Simulation summary

[r²SCAN] NaO3Cl [P213]: volume = 14.0 Å³ per atom; vs experimental value: volume 14.12 Å³/atom (diffraction)
[r²SCAN] BaGe3 [I4/mmm]: theoretical band gap = 0.00 eV; vs experimental value: band gap 0 eV (a metal, no gap)
[HSE06] Mo2WNb [P4/mmm], neutral vacant Nb site (VNb), 32-atom cell: density of states within about 0.4 eV of the Fermi level = 0.514 states/eV per atom
[PET-MAD-S 1.6 (machine-learned potential)] NiAg4Al5 [Pm], Si substituting for Al (site 1 of 5), 1 in 20: substitution energy = 0.94 eV
[r2SCAN+SOC] Cd3ZnS3Te [P3m1], (11-20) surface, 4.1 Å film (remark: doubtful: it includes the strain energy of another functional's geometry): surface energy = 0.23 J/m²
[BEEF-vdW] Al2AuPd [Pmn21]: volume = 16.8 Å³ per atom
[r²SCAN] NiAl2O4 [Fd-3m]: spin polarisation near the Fermi level = -100 %, largest spin moment on one atom = 1.642 μB
[PET-OMat-S (machine-learned potential)] Co4PtNi [P6/mmm], (11-20) surface, 6.0 Å film: surface energy = 2.00 J/m²